{"formula": "RuTa₃", "sg": "Immm, #71", "xc": "r²SCAN", "electronic density of states near the Fermi level (within about 0.2 eV) [states/eV per atom]": 0.488, "avg. Fermi velocity v_F [10⁵ m/s]": 5.342, "direction-averaged Drude plasma frequency [eV]": 5.314, "direction-averaged ρλ [10⁻¹⁶ Ω m²]": 11.82}
{"formula": "Sr₂NaO₆I", "sg": "R3̄, #148", "xc": "SevenNet-l3i5+D3(BJ) (machine-learned potential)", "lowest ω_opt(Γ) (< 0 if imaginary) [1/cm]": 48.77}
{"formula": "MoN", "sg": "P6₃/mmc, #194", "case": "uniaxially strained by +0.5% along [0001]", "xc": "r²SCAN", "average Poisson strain [%]": -0.132}
{"formula": "In₄MgCaO₈", "sg": "Pm, #6", "xc": "PBEsol+D3(BJ)", "remark": "doubtful: it relaxed to a cell whose proportions differ from the given one's by over 8%", "E_form [eV per atom]": -2.03}
{"formula": "BSe", "sg": "Fmm2, #42", "xc": "HSE06+BSE", "binding energy E_b of the lowest-energy direct exciton [eV]": 0.321, "first bright exciton energy E_X [eV]": 3.660, "n_BSE(589 nm)": 2.770}
{"formula": "CrMo₂Ti", "sg": "P4/mmm, #123", "xc": "HSE", "calculated E_gap [eV]": 0.00}
{"formula": "GaYSe₂", "sg": "R3̄m, #166", "xc": "GGA-PBEsol", "cell volume per atom [Å³ per atom]": 25.2}
{"formula": "HfV2S4Se2", "sg": "P-3m1", "case": "on the lattice of HfZr2S4Se2", "xc": "HISS", "largest local magnetic moment (spin contribution) [μB]": 1.850}
{"formula": "Sn₅SSe₂Te₂", "sg": "R3m, #160", "xc": "vdW-DF2", "E_form [eV per atom]": -0.43}
{"formula": "Ga₃Zn₂Mg", "sg": "Cmmm, #65", "xc": "PBEsol+D3(BJ)", "electronic density of states near the Fermi level (within about 0.2 eV) [states/eV per atom]": 0.336}
{"formula": "ZrSn₂F₈", "sg": "C2/m, #12", "case": "ε_biax = +2.4% in the (001) plane", "xc": "DD-RSH-CAM", "calculated E_g^dir [eV]": 7.125}
{"formula": "Ba2CaNbS6", "sg": "C2/m", "xc": "r²SCAN", "mass density [g/cc]": 3.849, "nearest-neighbor distance averaged over all atoms [Å]": 2.611, "unit cell dimension a [Å]": 12.36, "unit-cell edge length b [Å]": 6.873, "c-axis lattice parameter [Å]": 7.445, "cell angle beta (conventional cell) [degrees]": 125.1}
{"formula": "RbBrF₂", "sg": "R3̄m, #166", "case": "ε_biax = -2.25% in the (0001) plane", "xc": "r2SCAN+D3(BJ)", "strain energy per atom [meV/atom]": 1.475, "mean biaxial stress (tension positive) [GPa]": -0.394}
{"formula": "NaSr2CsCl6", "sg": "R3", "xc": "DD-RSH-CAM", "calculated E_gap [eV]": 8.72}
{"formula": "YAlGa", "sg": "P-6m2", "case": "on the lattice of YAlSi", "xc": "GGA-PBEsol", "electronic density of states near the Fermi level (within about 0.2 eV) [states/eV per atom]": 0.512, "avg. Fermi velocity v_F [10⁵ m/s]": 5.374, "direction-averaged Drude plasma frequency [eV]": 4.665, "basal-plane Drude plasma energy ħω_p [eV]": 4.904, "Drude ħω_p (c-axis component) [eV]": 4.147, "direction-averaged ρλ [10⁻¹⁶ Ω m²]": 13.78}
{"formula": "orthorhombic TiCaO₃", "xc": "BEEF-vdW", "cell volume per atom [Å³ per atom]": 11.6, "experiment": "volume = 11.18 Å³/atom (diffraction)"}
{"formula": "SnCs₂Cl₄IBr", "sg": "I4mm, #107", "xc": "PBEsol+D3(BJ)-ATM", "electron effective mass [m0]": 0.35}
{"formula": "AgCuMgSiSe₄", "sg": "I4̄, #82", "xc": "GGA-PBEsol", "cell volume per atom [Å³ per atom]": 23.0}
{"formula": "Al₄Cu₂Fe", "sg": "I4/mmm, #139", "xc": "PET-OMat-S (machine-learned potential)", "compression modulus [GPa]": 107}
{"formula": "PdLi₅", "sg": "P6̄2m, #189", "xc": "HSE", "cell volume per atom [Å³ per atom]": 16.2}
{"formula": "Ca3WO6", "sg": "P21/c", "xc": "r²SCAN", "unit cell dimension a [Å]": 5.527, "unit-cell edge length b [Å]": 5.814, "c-axis lattice parameter [Å]": 9.692, "mass density [g/cc]": 5.175, "nearest-neighbor distance averaged over all atoms [Å]": 2.037, "cell angle beta (conventional cell) [degrees]": 124.5, "experiment": "a = 5.54, b = 5.79 Å (powder XRD, on the paper's own axes)"}
{"formula": "CsBrCl₂", "sg": "R3̄m, #166", "xc": "PET-MAD-S 1.6 (machine-learned potential)", "compression modulus [GPa]": 12}
{"formula": "PbMgS₂", "sg": "P6₃mc, #186", "xc": "SCAN+rVV10", "hole effective mass (harmonic mean over directions) [m0]": 0.893}
{"formula": "A15 AuV₃", "case": "ε_biax = -2.4% in the (001) plane", "xc": "GGA-PBEsol", "remark": "without LO-TO splitting", "highest optical phonon frequency at Γ [1/cm]": 271}
{"formula": "MgTa₃", "sg": "P4/mmm, #123", "xc": "HISS", "cell volume per atom [Å³ per atom]": 18.6}
{"formula": "AlNiRuNb", "sg": "I4̄m2, #119", "case": "under 6 GPa pressure", "xc": "HSE03+SOC", "calculated E_gap [eV]": 0.00}
{"formula": "In₃AsSb₂", "sg": "P3m1, #156", "case": "using the In₃PSb₂ cell parameters", "xc": "PET-MAD-S 1.6 (machine-learned potential)", "lowest ω_opt(Γ) (< 0 if imaginary) [1/cm]": 32.36}
{"formula": "ZrSc₂Ba₃O₉", "sg": "P3̄m1, #164", "case": "biaxially strained by +4.5% in the (112̄0) plane, cell otherwise fixed", "xc": "r²SCAN", "electronic density of states near the Fermi level (within about 0.4 eV) [states/eV per atom]": 0.825, "mean biaxial stress (tension positive) [GPa]": 11.46}
{"formula": "VWCo2Sb2", "sg": "P-4m2", "xc": "HSE", "E_form [eV per atom]": 0.09}
{"formula": "Li2SrPbBi2", "sg": "P-3m1", "xc": "r²SCAN", "E_form [eV per atom]": -0.67}
{"formula": "PtNiGeO₆", "sg": "Cm, #8", "xc": "mBEEF", "calculated E_gap [eV]": 1.12}
{"formula": "Mo2CuRh", "sg": "P4/mmm", "xc": "BEEF-vdW", "electronic density of states near the Fermi level (within about 0.2 eV) [states/eV per atom]": 1.078, "avg. Fermi velocity v_F [10⁵ m/s]": 3.401}